| Compound | Symmetry | Case | Theory | Remark | Result | experiment |
|---|---|---|---|---|---|---|
| TiTa2Ru6Al3 | P-3m1 | neutral Ta vacancy, 36-atom cell, from the pure elements | SG4 | doubtful: it includes the strain energy of another functional's geometry | E_form 5.63 eV | - |
| BaGa2Ge2 | Cmcm | neutral Ga vacancy, 30-atom cell | r²SCAN+SOC | - | density of states within about 0.4 eV of the Fermi energy 0.241 states/eV per atom | - |
| CdHg4S8Zn3 | P3m1, #156 | Al_Zn (site 3 of 3), 1 in 9 | LDA | doubtful: it includes the strain energy of another functional's geometry | substitution energy -0.01 eV | - |
| Ba3Bi2O9Sc | P-3m1, #164 | V_Bi^{×}, 30-atom cell | optB88-vdW | - | density of states within about 0.4 eV of the Fermi energy 0.659 states/eV per atom | - |
| Ca2O3Zn(001) surface | Immm, #71 | 14.5 Å film | vdW-DF3-opt2 | doubtful: it includes the strain energy of another functional's geometry | E_surf 1.58 J m⁻² | - |
| WRuGe2 | Fm-3m | (110) surface, 4.3 Å film | HSE06 | doubtful: it includes the strain energy of another functional's geometry | E_surf 1.01 J m⁻² | - |
| Nb2CN | P-6m2 | neutral C vacancy (site 2 of 2), 48-atom cell | r²SCAN+SOC | - | density of states within about 0.4 eV of the Fermi energy 0.427 states/eV per atom | - |
| zirconium diselenide (ZrSe2) | R-3m, #166 | free-standing 2D crystal, 1 layer | HSE06+BSE | - | binding energy of the lowest zero-momentum exciton 0.464 eV; lowest dipole-allowed exciton energy 1.363 eV | - |
| AgZn2GaTe4 | Pm | - | PBEsol | - | calculated VBM–CBM gap 0.00 eV | - |
| GaIn4P4Sb(010) surface | Imm2, #44 | 4.2 Å film | HSE06 | - | VBM depth below vacuum 4.95 eV | - |
| Co4Al3Ge | Pmmm | neutral Ge-on-Al antisite (next to 6 Al and 8 Co), 32-atom cell, from the pure elements | r2SCAN | - | E_form 0.94 eV | - |
| PtScSn | - | (110) surface slab, about 9 Å thick, with Ni for the outermost Pt | PBEsol | - | WF 3.67 eV | - |
| LaY3Ga4 | P4/mmm | Pb substituting for Ga, 1 in 16 | r2SCAN | - | density of states within about 0.4 eV of the Fermi energy 0.474 states/eV per atom | - |
| Pd4RhZn5(101) surface | P4/mmm, #123 | 8.9 Å film | HISS | doubtful: it includes the strain energy of another functional's geometry | E_surf 1.80 J m⁻² | - |
| 211 MAX phase AlCHf2(10-10) surface | - | 14.0 Å film | HSE06 | doubtful: it includes the strain energy of another functional's geometry | E_surf 2.65 J m⁻² | - |
| Al4IrRh | P4/mmm, #123 | Ni_Rh, 1 in 4 | r2SCAN | - | unit-cell edge length a 4.247 Å; length of lattice vector c 5.531 Å; mean dopant–neighbour distance over the 10 closest atoms 2.554 Å; volume change per atom -0.976 % | - |
| La3Pd3Ag3Al5Ga | P2 | far pair | SOGGA | - | density of states within about 0.4 eV of the Fermi energy 0.666 states/eV per atom | - |
| MgPdSi2Sr | I-4m2, #119 | - | r2SCAN | - | density of states within about 0.2 eV of the Fermi energy 0.300 states/eV per atom | - |
| Bi4O4TeS | Cmmm | - | MACE-MPA-0 (machine-learned potential) | - | polycrystalline transverse sound velocity 1.501 km s⁻¹; ΘD (elastic) 188.6 K | - |
| AuLa5Rh2 | Fmmm, #69 | Pd_Rh, 1 in 8 | SevenNet-0 (machine-learned potential) | - | substitution energy 0.08 eV | - |
| Au2InNi | P4/mmm, #123 | Ni_In^{×}, 32-atom cell | PBEsol | - | density of states within about 0.4 eV of the Fermi energy 0.522 states/eV per atom | - |
| Ca2PtAl3 | P63/mmc | neutral Al-on-Pt antisite, 36-atom cell | MS-PBEl | - | density of states within about 0.4 eV of the Fermi energy 0.330 states/eV per atom | - |
| Ag5AuCuPd | Fmm2, #42 | - | PBEsol | doubtful: it relaxed to a cell whose proportions differ from the given one's by over 8% | density of states within about 0.4 eV of the Fermi energy 0.316 states/eV per atom; alloy formation enthalpy from the I4/mmm parent compounds PdCuAu6 and PdCuAg6 -13.69 meV per atom | - |
| Hf3ZrW2Si6C12 | P31m | - | r2SCAN | - | volume 12.6 Å3/atom | - |
| MoPt4W(110) surface | P4/mmm, #123 | 5.8 Å film | rev-vdW-DF2 | - | density of states within about 0.2 eV of the Fermi energy 0.983 states/eV per atom | - |
| Ni5Pt2(100) surface | C2/m, #12 | 11.9 Å film | PBEsol | - | E_surf 2.70 J m⁻² | - |
| Br5Fr4Rb(010) surface | Immm, #71 | 7.3 Å film | r2SCAN | - | E_surf 0.09 J m⁻² | - |
| Cu3Ge2Sc3Si | P31m, #157 | Au_Cu, 1 in 9 | r2SCAN | - | unit-cell edge length a 6.519 Å; length of lattice vector c 3.936 Å; mean dopant–neighbour distance over the 12 closest atoms 2.851 Å; volume change per atom 1.438 % | - |
| AgBi2IrO8 | P2/m, #10 | V_O^{×} (site 2 of 3), 24-atom cell | r2SCAN | doubtful: the result may have an error that comes from the set-up or the analysis | average outward displacement of the defect's nearest neighbors 0.203 Å | - |
| AlBBaF2O3 | P63/m, #176 | - | r²SCAN0 | - | calculated widest DOS gap near the Fermi level EF 9.402 eV; calculated energy separation between the highest filled and lowest empty states 9.402 eV | AlBBaF2O3 (P-62c): optical gap 7.52 eV (UV absorption edge) |
| Gd3Cu3Sb4 | I-43d | neutral Cu vacancy, 40-atom cell | r2SCAN | doubtful | net spin magnetisation per cell 83.75 Bohr magnetons; largest atomic spin magnetic moment 7.064 Bohr magnetons | - |
| RaS4Sr3 | Cmmm, #65 | V_Sr^{×} (site 1 of 2), 32-atom cell, from the pure elements | r²SCAN+D4 | - | E_form 8.34 eV | - |